DFT results

When monoclinic Ge₅Si₃ (Cm) is calculated with B3LYP+SOC, the calculated band gap is 1.38 eV. When orthorhombic CoSi (Immm) (+3.38% shear strain between [010] and [001]) is calculated with HSE06 hybrid DFT, the calculated band gap is 0.00 eV. We ran HSE12 on monoclinic IrSnTe (P2₁/c) (on the lattice of IrSnSe) and found that its calculated band gap is 0.66 eV. We ran MS2 on trigonal Br₆GaPbTl (P3) and found that its calculated band gap is 2.67 eV. We ran DFT (PBEsol) on tetragonal Se₄SnZr (I4̄) and found that its calculated band gap is 0.84 eV. We ran HSE06 hybrid DFT on CuTa2Sb3 (P-4m2) and found that its calculated band gap is 0.00 eV. When orthorhombic AsLaNNi₂ (Cmcm) is calculated with DFT-LDA, the calculated band gap is 0.00 eV. As measured, it has a band gap of 0 eV (metallic, no gap). We ran DD-RSH-CAM on tetragonal AlCu₂GaSe₄ (I4̄) and found that its calculated band gap is 2.30 eV. In experiments on CuAl0.5Ga0.5Se2 (alloy), the band gap is 2.21 eV (single crystal, 10 K, from A exciton series, wavelength-modulated reflectivity). When VIr5 (P4/mmm) is calculated with r²SCAN+rVV10, the calculated band gap is 0.00 eV. We ran LC-ωPBE on AuP2 (P21/c) and found that its calculated band gap is 4.50 eV. When Ba2Sr3Pd (Immm) (-2.4% biaxial strain in the (001) plane) is calculated with r2SCAN meta-GGA, the calculated band gap is 0.00 eV. When trigonal CdCl₆RhTl (P312) (+1% biaxial strain in the (10-10) plane, other dimensions held) is calculated with DFT-LDA, the calculated band gap is 1.51 eV. We ran HSE06 hybrid DFT on trigonal Mg₂SSe (P3m1) (3 + 3 superlattice) and found that its calculated band gap is 3.77 eV. We ran rev-vdW-DF2 on rhombohedral Cl₆In₂LaNa (R3) and found that its calculated band gap is 3.51 eV. We ran DFT-LDA on cubic CuMgPt₆ (Fm3̄m) and found that its calculated band gap is 0.00 eV. When orthorhombic CsNO₃ (Pmmn) (-1% biaxial strain in the (100) plane) is calculated with r²SCAN0, the calculated band gap is 6.35 eV. When ZrRuCoP2 (I-4m2) is calculated with r²SCAN+rVV10, the calculated band gap is 0.00 eV. When orthorhombic AlIn₄P₅ (Imm2) is calculated with M05-2X, the calculated band gap is 3.71 eV. Experiment gives Al0.2In0.8P (P63mc) a band gap of 1.8 eV (nanostructure, 300 K, broad cathodoluminescence peak assigned to the shell). We ran GW (G0W0 from r²SCAN) on tetragonal AgGaSe₂ (P4̄m2) (+2.4% uniaxial strain along [110], other dimensions held) and found that its calculated band gap is 0.72 eV. Measurements on unstrained AgGaSe2 (chalcopyrite, I-42d) find a band gap of 1.74 eV (direct). When tetragonal Ag₂PdSn (P4/mmm) is calculated with DFT (PBEsol), the calculated band gap is 0.00 eV. When CaWS4 (I41/a) is calculated with r2SCAN meta-GGA, the calculated band gap is 1.14 eV. We ran HSE06 hybrid DFT on Zr2Ti2Pd3PtSi4 (Fmm2) and found that its calculated band gap is 1.11 eV. We ran HSE06+D3 on 2H-WS2 (P63/mmc) and found that its calculated band gap is 1.67 eV. In the lab, it shows a band gap of 1.4 eV (indirect, bulk). We ran LC-ωPBE on rhombohedral As₂Ga₃In₂Sb₃ (R3m) and found that its calculated band gap is 3.98 eV.